DFT results

r2SCAN predicts that tin carbide (Sn₉C) in #8 has a density of states within about 0.2 eV of the Fermi level of 0.119 states/eV per atom. PBE gives HfZrO4 in P21/m (-1.2% biaxial strain in the (010) plane) a longest distance from Hf to its first shell of neighbours of 2.089 Å and a strain normal to the (010) plane of 0.960 %. WC gives the V-Fe-Co compound VFe₆Co₅ in #65 (remark: doubtful) a density of states within about 0.4 eV of the Fermi level of 0.771 states/eV per atom, a spin polarisation near the Fermi level of -43.99 % and a largest spin moment on one atom of 2.790 μB. MACE-MPA-0+D3(BJ) (machine-learned potential) gives PbSiBr₆ in #5 a volume of 34.5 Å³/atom. HSE06@PBE gives Rb2PbSnI6 in P4/mmm (on the lattice of Cs2PbSnI6) a theoretical band gap of 1.33 eV. LDA predicts that La-123 (La-123) (at 10 GPa) has a density of states within about 0.4 eV of the Fermi level of 0.316 states/eV per atom. PBEsol gives TaSiC₂ in #186 (-0.75% [1-100] uniaxial strain) a density of states within about 0.2 eV of the Fermi level of 0.360 states/eV per atom, an energy relative to the unstrained cell of 0.736 meV/atom and a uniaxial stress, positive in tension of -2.522 GPa. PBE gives ordered PtGe₀.₂₅Si₀.₇₅ in #6 ([010] axis strained by +1.6%, remaining dimensions unchanged) a density of states within about 0.2 eV of the Fermi level of 0.251 states/eV per atom, an energy relative to the unstrained cell of 2.671 meV/atom and a uniaxial stress, positive in tension of 3.427 GPa. r2SCAN gives the W-Ta compound W₂Ta₃ in #69 (remark: without LO-TO splitting) a highest zone-center phonon of 190 cm-1. revPBE predicts that zinc-blende GaN in F-43m (remark: doubtful: it includes the strain energy of another functional's geometry) has an energy relative to the wurtzite structure of 5.94 meV/atom. r2SCAN+rVV10 predicts that tantalum rhenium sulfide (TaReS₄) in #187 has a volume of 18.6 Å³/atom. PBE+D3(BJ) predicts that HfSnS₂Se₂ in #6 (-1% [001] uniaxial strain) has an energy relative to the unstrained cell of 0.742 meV/atom and a uniaxial stress, positive in tension of -0.961 GPa. PBEsol gives NiCuSe₂S₂ in #10 a volume of 16.7 Å³/atom. r2SCAN predicts that tetragonal SrSnO3 in I4/mcm (-3% biaxial strain in the (100) plane) has a volume of 12.8 Å³/atom. When unstrained SrSnO3 (Pnma) is measured, the volume is 13.07 Å³/atom (diffraction). AM05 gives Zn4Te3S in Cm an electron effective mass of 0.12 m_e. MACE-MPA-0 (machine-learned potential) gives BaZrO₂Se in #123 an elastic constant C44 of 28.29 GPa, a Poisson's ratio (Hill average) of 0.269, a longitudinal speed of sound in a polycrystal of 5.294 km/s, a transverse speed of sound in a polycrystal of 2.978 km/s and an elastic Debye temperature of 361.6 K. PBEsol predicts that ordered InP₀.₅As₀.₅ in #115 (+2.4% shear deformation between [110] and [001]) has an energy relative to the unstrained cell of 1.813 meV/atom and a shear stress of 0.935 GPa. LDA gives silver bismuth oxide (AgBiO₂) in #12 a formation energy of -0.97 eV/atom. PBE gives a sheet of SnSb2Te4 (+3% biaxial strain in its plane) an electron affinity of 4.70 eV. SCAN predicts that B₃P₂As in #44 (remark: doubtful) has an electron effective mass of 0.30 m_e. revPBE gives the Mn-Fe-Au-Al compound MnFeAuAl in #216 (in the MnFeNiAl lattice) a magnetic moment of 1.18 μB/atom. r2SCAN+rVV10 gives boron nitride in #187 (remark: without LO-TO splitting) a highest zone-center phonon of 1367 cm-1. In the lab, BN (hexagonal, AA' stacking, P63/mmc) shows a highest zone-centre phonon of 1367 cm⁻¹ (infrared spectroscopy). rev-vdW-DF2 predicts that ordered Ge₀.₅Sn₀.₅O in #99 has an electron effective mass of 0.28 m_e. MS2 predicts that the Ta-W-Co compound TaWCo₆ in #187 (remark: doubtful: it includes the strain energy of another functional's geometry) has a formation energy of -0.16 eV/atom. r2SCAN predicts that SbNb₂PO₁₀ in #6 has a theoretical band gap of 0.87 eV. SevenNet-l3i5 (machine-learned potential) predicts that Cd₂Ge₂S₃Te in #47 has a formation energy of -0.26 eV/atom. HSE06 predicts that LaTiSbO₆ in #149 has a theoretical band gap of 4.42 eV. AM05 gives Cd2BiCl in R-3m a volume of 27.5 Å³/atom. HSE06 predicts that FeNiP₂S₆ in #5 has a largest spin moment on one atom of 3.515 μB. PET-OMat-S (machine-learned potential) gives NiZnAl2 in P21/m (-2% biaxial strain in the (010) plane) an energy relative to the unstrained cell of 6.341 meV/atom and a mean in-plane stress, positive in tension of -3.493 GPa. vdW-DF-C09 gives ordered In₀.₃₇₅Ga₀.₆₂₅P in #6 a hole mass (harmonic mean over directions) of 0.215 m_e. r2SCAN gives Si₅CGe₄ in #160 (+2% [0001] uniaxial strain) a mean transverse strain of -0.322 %.